Computed values

LiC [Immm] by HSE06 → computed bandgap energy 4.58 eV
Ti5HfCN5 [Cm], +0.5% uniaxial strain along [100] by PBE → average DOS within approximately ±0.4 eV of the Fermi level 0.366 states/eV per atom, energy relative to the unstrained structure 0.334 meV atom⁻¹, longitudinal stress in uniaxial tension (+) or compression (−) 2.338 GPa
MgNa$_2$O$_7$V$_2$ [No. 113] by PBE+U → ΔE$_f$ -2.50 eV/atom
KLaO$_6$Ru$_2$ [No. 121] by HSE06 → total magnetic moment per atom 0.40 μB per atom
CaGa$_2$P$_2$ [No. 194] by r2SCAN → computed bandgap energy 0.46 eV
C$_2$MoReS$_2$ [No. 10] by PBE → computed bandgap energy 0.00 eV
Pd by PBE → mean atomic volume 15.4 Å^3/atom; vs experiment: volume = 14.75 Å³/atom (diffraction)
Fe$_7$Ni$_3$Pt$_4$ [No. 6] by EAM (force field) → bulk modulus B 171 GPa
O$_2$Sn [No. 141], same cell size and shape as TiO$_2$ by GW (G0W0@PBE) → computed lowest direct band-gap energy E$_{dir}$ 6.790 eV; vs experiment: unstrained O2Sn (rutile, P42/mnm): band gap = 3.8 eV (powder, UV-vis-NIR diffuse reflectance)
cubic AlP, at 1.5 gigapascals by r²SCAN+D3(BJ) (remark: without LO-TO splitting) → highest Γ-point phonon frequency 454 1/cm; vs experiment: AlP (zincblende, F-43m) at ambient pressure: zone-centre TO phonon = 440 cm⁻¹
rock-salt AgCl, +3% [001] uniaxial strain by GW (G0W0@PBE) → computed bandgap energy 2.07 eV; vs experiment: unstrained AgCl (Fm-3m): band gap = 3.2 eV (indirect)
Cd$_3$S$_2$Se$_2$Zn [No. 6], -0.75% [010] uniaxial strain by PBE → maximum first-shell Se–neighbour separation r$_{max}$ 2.670 Å, average strain perpendicular to the loading direction 0.242 %
CdSeTeZn [No. 160], (10$\bar{1}$0) biaxial strain, ε = -1.2% by PBE (remark: without LO-TO splitting) → highest Γ-point phonon frequency 201 1/cm
C$_3$Ge$_2$Si$_4$Sn [No. 156] by PBEsol → mean atomic volume 14.4 Å^3/atom
Fe$_2$Ni$_3$Pt$_3$ [No. 65], at 5 gigapascals by PBE → maximum first-shell Ni–neighbour separation r$_{max}$ 2.777 Å, volumetric strain -2.268 %
thortveitite-type Ge$_2$In$_2$O$_7$ [No. 12], at 5 gigapascals by PBE → mean atomic volume 13.0 Å^3/atom; vs experiment: Ge2In2O7 (C2/m) at ambient pressure: volume = 12.73 Å³/atom (300 K, diffraction)